Calculated properties

Experimentally, YNaS2 (R-3m) has a volume of 22.49 Å³/atom (302 K, diffraction). We ran LDA on rhombohedral YNaS₂ (No. 166) and found that its volume is 21.3 Å³ per atom. When monoclinic Cd₄SeS₂Te (No. 6) is calculated with WC, the volume is 27.9 Å³ per atom. We ran LDA on rhombohedral AlInNSb (No. 160) and found that its volume is 20.6 Å³ per atom. When monoclinic ordered Al₀.₂Ga₀.₈Sb (No. 8) is calculated with PBEsol, the volume is 28.7 Å³ per atom. We ran PBE on monoclinic SnGeSi₂O₈ (No. 5) and found that its volume is 16.2 Å³ per atom. When tetragonal MnNaP (No. 129) is calculated with SevenNet-0 (machine-learned potential), the volume is 17.1 Å³ per atom. When monoclinic Sn₄S₅Te₂Se (No. 8) is calculated with SevenNet-l3i5 (machine-learned potential), the volume is 27.7 Å³ per atom. When trigonal GaBNP (No. 156) is calculated with revPBE, the volume is 12.4 Å³ per atom. When monoclinic ordered InSe₀.₇₅S₀.₂₅ (No. 6) is calculated with PBE+D3(BJ), the volume is 28.5 Å³ per atom. In experiments on InSb (F-43m), the volume is 34.12 Å³/atom (diffraction). When wurtzite InSb (P63mc) is calculated with PBE, the volume is 36.5 Å³ per atom. When orthorhombic ScKBr₄ (No. 65) is calculated with PBEsol, the volume is 34.0 Å³ per atom. When HfSnO4 (P21/m) is calculated with PBEsol, the volume is 11.5 Å³ per atom. We ran PBE on monoclinic ordered In₀.₈Al₀.₂As (No. 8) and found that its volume is 28.1 Å³ per atom. Experiment gives Ga2Cu (P4/mmm) a volume of 15.59 Å³/atom (diffraction). We ran MACE-MPA-0 (machine-learned potential) on Ga2Cu (Fm-3m) and found that its volume is 16.7 Å³ per atom. We ran PBEsol on orthorhombic Mo₂TaTi (No. 44) and found that its volume is 15.9 Å³ per atom. In the lab, MnO (Fm-3m) shows a volume of 10.99 Å³/atom (diffraction). We ran rigid-ion Morse (force field) on rock-salt MnO (Fm-3m) (remark: not the ground state) and found that its volume is 10.9 Å³ per atom.